Hf₅C₂N₃ (C2/m, No. 12), W(Hf) defect (site 3 of 3), 6.67% W by PBEsol -> lattice constant a 10.63 Å, lattice constant b 3.207 Å, lattice constant c 7.850 Å, mean distance from the doped site to its 6 nearest neighbours 2.267 Å, change in volume per atom -1.063 %
NbTi3Si2Ge2 (Pmmm), Al substituting for Ge, 25% Al by r²SCAN -> lattice constant a 3.643 Å, lattice constant b 4.407 Å, lattice constant c 7.682 Å, mean distance from the doped site to its 12 nearest neighbours 2.815 Å, change in volume per atom -0.986 %
Ca₃SiO (Imma, No. 74) by PBEsol -> lattice constant a 6.592 Å, lattice constant b 9.322 Å, lattice constant c 6.614 Å [measured: a = 6.67, b = 9.43, c = 6.67 Å (powder X-ray diffraction, on the paper's own axes)]
ordered In₀.₈Al₀.₂As (R3m, No. 160) by PBE -> lattice constant a 4.313 Å, lattice constant c 52.80 Å
WSiC₂ (R3m, No. 160), P(C) defect (3-fold site), 12.5% P by PBE -> lattice constant a 3.162 Å, lattice constant c 17.26 Å, mean distance from the doped site to its 3 nearest neighbours 2.185 Å, change in volume per atom 5.787 %
GaAl₂PAs₂ (P3m1, No. 156) by PBEsol -> lattice constant a 3.963 Å, lattice constant c 9.700 Å
ordered Ta₀.₄Nb₀.₆N (P-6m2, No. 187) by PBE -> lattice constant a 2.957 Å, lattice constant c 14.45 Å
ordered W₀.₂₅Mo₀.₇₅N (P-3m1, No. 164) by PBE -> lattice constant a 2.854 Å, lattice constant c 11.45 Å
In₅GaP₃As₃ (P3m1, No. 156), Ge(In) defect (site 4 of 5), 1 in 20 by LDA -> lattice constant a 4.133 Å, lattice constant c 20.22 Å, mean distance from the doped site to its 4 nearest neighbours 2.429 Å, change in volume per atom -0.469 %
Sr₂ZrTiO₆ (I4/m, No. 87) by PBEsol -> lattice constant a 5.611 Å, lattice constant c 8.079 Å, density 5.357 g/cm³, mean distance to the nearest neighbour 2.097 Å, shortest distance between two atoms 1.959 Å
Sn2PtS6 (P-3m1), As substituting for S (site 1 of 3), 1 in 24 by PBE+D3(BJ) -> lattice constant a 3.657 Å, lattice constant c 16.09 Å, mean distance from the doped site to its 3 nearest neighbours 2.481 Å, change in volume per atom -0.699 %
NaZn₄As₃ (R-3m, No. 166) by PBEsol -> lattice constant a 4.120 Å, lattice constant c 32.54 Å [measured: a = 4.169, c = 32.86 Å (200 K, diffraction)]
Ge4STeSe2 (Pm) by rVV10 -> lattice constant a 4.600 Å, lattice constant b 3.965 Å, lattice constant c 11.26 Å
TiSiO₄ (Cmmm, No. 65) by PBE -> lattice constant a 6.297 Å, lattice constant b 6.363 Å, lattice constant c 2.804 Å, density 4.137 g/cm³, mean distance to the nearest neighbour 1.840 Å, shortest distance between two atoms 1.820 Å
GeSb₂STe₃ (R3m, No. 160) by rev-vdW-DF2 -> lattice constant a 4.180 Å, lattice constant c 40.27 Å
Mg₂Cd₂Se₃Te (Pmm2, No. 25) by r²SCAN -> lattice constant a 4.365 Å, lattice constant b 8.753 Å, lattice constant c 6.103 Å
Hf₅C₃N₂ (C2/m, No. 12) by r²SCAN -> lattice constant a 5.636 Å, lattice constant b 3.253 Å, lattice constant c 13.41 Å
ordered RuBr₁.₅I₁.₅ (Amm2, No. 38), Se(I) defect (site 2 of 2), 1 in 12 by PBE+D3(BJ) -> lattice constant a 5.978 Å, lattice constant b 11.48 Å, lattice constant c 6.614 Å, mean distance from the doped site to its 2 nearest neighbours 2.346 Å, change in volume per atom -0.826 %
cubic CdSe (F-43m, No. 216), In(Cd) defect, 1 in 16 by PBE -> lattice constant a 6.224 Å, mean distance from the doped site to its 4 nearest neighbours 2.746 Å, change in volume per atom 1.116 %
InGaB₂N₄ (I-4, No. 82) by PBEsol -> lattice constant a 4.309 Å, lattice constant c 7.684 Å
ordered W₀.₈₇₅Mo₀.₁₂₅ (C2/m, No. 12) by r²SCAN -> lattice constant a 10.02 Å, lattice constant b 3.169 Å, lattice constant c 8.975 Å
ordered Sn₀.₅Ge₀.₅ (Pmma, No. 51) by r²SCAN -> lattice constant a 4.310 Å, lattice constant b 4.338 Å, lattice constant c 6.177 Å, density 5.502 g/cm³, mean distance to the nearest neighbour 2.599 Å, mean distance from Sn to its 4 nearest neighbours 2.720 Å
t-Te, Br(Te) defect, 1 in 27 by PBEsol -> lattice constant a 4.291 Å, lattice constant c 5.996 Å, mean distance from the doped site to its 2 nearest neighbours 3.149 Å, change in volume per atom -0.363 %
NbTiO4 (Cmmm) by PBE -> lattice constant a 6.685 Å, lattice constant b 6.826 Å, lattice constant c 2.985 Å, density 4.992 g/cm³, mean distance to the nearest neighbour 2.004 Å, shortest distance between two atoms 1.988 Å
SnS (Pnma) by PBEsol -> lattice constant a 11.11 Å, lattice constant b 3.981 Å, lattice constant c 4.226 Å, density 5.359 g/cm³, mean distance to the nearest neighbour 2.625 Å, shortest distance between two atoms 2.625 Å [measured: a = 11.188, b = 3.977, c = 4.318 Å (295 K, powder XRD, on the paper's own axes), density 5.2 g/cm³ (orthorhombic)]
rock-salt InN (Fm-3m), S substituting for N, 1 in 16 by r²SCAN -> lattice constant a 4.731 Å, mean distance from the doped site to its 6 nearest neighbours 2.531 Å, change in volume per atom 4.522 %
ordered Ga₀.₇₅Al₀.₂₅P (P-4m2, No. 115) by PBEsol -> lattice constant a 3.854 Å, lattice constant c 10.87 Å
1T-TiTe₂, Bi(Te) defect, under -1.6% of biaxial strain in the (0001) plane, 12.5% Bi by rev-vdW-DF2 -> lattice constant a 3.693 Å, lattice constant c 6.614 Å, mean distance from the doped site to its 3 nearest neighbours 2.915 Å, change in volume per atom 0.345 %
In₃GaTeSe₃ (P3m1, No. 156), Hg(In) defect (next to 1 In and 3 Te), 1 in 12 by PBE+D3(BJ) -> lattice constant a 4.010 Å, lattice constant c 16.73 Å, mean distance from the doped site to its 4 nearest neighbours 2.842 Å, change in volume per atom -1.129 %
CdGa₂O₄ spinel by PBEsol -> lattice constant a 8.637 Å, density 6.513 g/cm³, mean distance to the nearest neighbour 2.034 Å, mean distance from Cd to its 4 nearest neighbours 2.139 Å [measured: a = 8.57 Å (spinel), density 6.62 g/cm³ (spinel, X-ray density)]
TiSi (Cmmm) by PBE -> lattice constant a 3.657 Å, lattice constant b 4.189 Å, lattice constant c 3.811 Å
SnPt₃S₂Se₆ (P3m1, No. 156), P(Se) defect (site 6 of 6), 1 in 24 by r²SCAN+D3(BJ) -> lattice constant a 3.707 Å, lattice constant c 21.55 Å, mean distance from the doped site to its 3 nearest neighbours 2.386 Å, change in volume per atom -1.111 %